DFT results

Crystal  Symmetry  Case  Theory  Remark  Highest Γ-point phonon frequency [cm-1]  experiment
Al$_{2}$B$_{3}$N$_{5}$  I$\bar{4}$m2  -2% isotropic strain within the (100) plane  DFT (PBEsol)  without LO-TO splitting  1150  -
BiHgNa$_{2}$  Cmcm  using the Na$_{2}$AuBi cell parameters  SevenNet-0 (machine-learned potential)  without LO-TO splitting  151  -
Sn4S5  I4/m  +2.4% biaxial strain in the (110) plane, other dimensions held  r2SCAN meta-GGA  without LO-TO splitting  217  -
Sr3Y4O9  R3  -  SevenNet-0 (machine-learned potential)  without LO-TO splitting  619  -
AlNi$_{6}$Zr  P4/mmm  -  HISS  without LO-TO splitting  329  -
NiRhSi$_{4}$  R$\bar{3}$m  -  PET-OMAD-S (machine-learned potential)  without LO-TO splitting  391  -
ZnCdMgTeO$_{6}$  R3  -  r2SCAN+D3(BJ)-ATM  without LO-TO splitting  722  -
InAl2B2As5  R3m  +2.25% shear strain between [11-20] and [0001]  DFT (PBEsol)  without LO-TO splitting  624  -
SnAuBa  P6$_{3}$/mmc  -0.75% isotropic strain within the (11$\bar{2}$0) plane  HSE06 hybrid DFT  without LO-TO splitting  147  -
Cu2Al2SeS3  C2  -  r2SCAN meta-GGA  without LO-TO splitting  437  -
Ga$_{2}$CdGeAs$_{4}$  I$\bar{4}$2m  -  DFT (PBEsol)  without LO-TO splitting  265  -
ZrWS2Te2  P3m1  on the lattice of TiWS2Te2  rVV10  without LO-TO splitting  372  -
BeLiP  P$\bar{6}$m2  -  PET-OMat-S (machine-learned potential)  doubtful: it relaxed to a cell whose proportions differ from the given one's by over 8%; without LO-TO splitting  569  -
3R-NbS2  R3m  +3% shear strain between [11-20] and [0001]  rVV10  without LO-TO splitting  370  unstrained NbS2 (3-layer polytype, R3m): highest zone-centre phonon 450 cm⁻¹ (Raman spectroscopy)
ZrScN$_{2}$  P4/mmm  -  HISS  without LO-TO splitting  539  -
RbC$_{2}$N$_{2}$Br  C2/m  using the KC$_{2}$N$_{2}$Br cell parameters  r2SCAN meta-GGA  without LO-TO splitting  2228  -
Pt$_{3}$Ba  R$\bar{3}$m  uniaxial [11$\bar{2}$0] strain of -1.5%  MACE-MPA-0 (machine-learned potential)  without LO-TO splitting  172  -
IrKSe$_{2}$  P$\bar{3}$m1  -  GAM  without LO-TO splitting  192  -
Al$_{4}$Pt$_{2}$Co  R$\bar{3}$m  -1.2% isotropic strain within the (0001) plane  r2SCAN meta-GGA  without LO-TO splitting  358  -
AuLaSe$_{2}$  C2/m  -2% isotropic strain within the (001) plane  r2SCAN meta-GGA  without LO-TO splitting  233  -
AgSbS  Pmn21  -  DFT (PBEsol)  without LO-TO splitting  308  -
ordered Ga$_{0.75}$Al$_{0.25}$N  P$\bar{4}$3m  -  DFT (PBEsol)  without LO-TO splitting  693  -
VNbTa$_{4}$N$_{6}$  P$\bar{6}$  -  DFT (PBEsol)  without LO-TO splitting  719  -
B2 FeCo  Pm$\bar{3}$m  -  MEAM (force field)  without LO-TO splitting  287  -